Simulation summary

- cesium lanthanum lead fluoride CsLaPbF₆ in P3: r²SCAN+rVV10 calculated bandgap energy 5.75 eV
- HKS in P2₁/m, (001) in-plane biaxial strain of +2.4%, no out-of-plane cell relaxation: Hartree-Fock calculated bandgap energy 10.67 eV
- C49 HfSi₂ in Cmcm: HSE12 calculated bandgap energy 0.00 eV; vs lab value: band gap = 0 eV (metallic, no gap)
- NbW₂Mo₉ intermetallic in Immm, biaxial ε∥ = -1.5%, (010) plane: HISS calculated bandgap energy 0.00 eV
- GaInNSb in P4/nmm: r²SCAN+SOC calculated bandgap energy 0.00 eV
- Hf₄Mn intermetallic in I4/m, constrained to the Ta₄Mn lattice: DFT-r2SCAN calculated bandgap energy 0.00 eV
- CoGe2 in Cmce, +3% biaxial strain in the (100) plane: MN12-SX calculated bandgap energy 0.00 eV; vs lab value: unstrained CoGe2 (phase not stated): band gap = 0 eV (metallic, no gap)
- barium gold phosphide Ba₂AuP in R3̄m: GW (G₀W₀@r²SCAN) calculated bandgap energy 1.24 eV
- HI₂K in I4/mcm: DFT-HSE06 calculated bandgap energy 4.69 eV
- RbHS in I4mm: PBE0 calculated bandgap energy 4.62 eV
- niobium oxide Nb₂O₅ in C2/m, uniaxial strain ε = +1.6% along [100]: DD-r²SCANH calculated bandgap energy 5.11 eV; vs lab value: Nb2O5 (phase not stated): band gap = 3.4 eV (n-type)
- zinc hafnium oxide ZnHfO₃ in R3̄: PBEsol0 calculated bandgap energy 6.53 eV
- AlAs₂In₅P₄ in P3m1, biaxial ε∥ = +1.6%, (0001) plane: evGW0@r²SCAN calculated bandgap energy 1.19 eV
- PdCo₈ intermetallic in I4/mmm, biaxial ε∥ = +2%, (001) plane: DFT-HSE06 (remark: doubtful: it relaxed to a cell whose proportions differ from the given one's by over 8%) calculated bandgap energy 0.00 eV
- Ag₂CS₃ in P2₁/m: DFT-HSE06 calculated bandgap energy 0.82 eV
- cobalt selenide CoSe in P6₃/mmc: DFT (LDA) calculated bandgap energy 0.00 eV
- Ag₂Bi₂O₂SSe in P4mm: DFT-r2SCAN calculated bandgap energy 0.78 eV
- MgGeN2 in R-3m: DFT-PBEsol calculated bandgap energy 0.28 eV; vs lab value: MgGeN2 (Pna21): band gap = 4.28 eV (film, optical transmittance)
- ZnPdCuSn intermetallic in I4̄m2: HSEsol calculated bandgap energy 0.00 eV
- CaAl2Ga2O7 in P-1: SCAN+rVV10 calculated bandgap energy 3.85 eV
- GeMoSi₃V in Cm, biaxial ε∥ = +1.5%, (100) plane: optB88-vdW calculated bandgap energy 0.00 eV
- indium aluminum phosphide InAlP₂ in Pmm2: TASK calculated bandgap energy 2.38 eV; vs lab value: In0.5Al0.5P (zincblende random alloy, F-43m): smallest direct gap = 2.6 eV (film, low-temperature optical absorption)
- antifluorite Mg₂Si, biaxial ε∥ = +1%, (001) plane: mBJ calculated bandgap energy 0.52 eV; vs lab value: unstrained Mg2Si (antifluorite, Fm-3m): band gap = 0.77 eV (0 K)
- phi-AgIn₂, biaxial ε∥ = -1.5%, (110) plane: HISS calculated bandgap energy 0.00 eV; vs lab value: unstrained AgIn2 (C16, I4/mcm): band gap = 0 eV (a metal, no gap)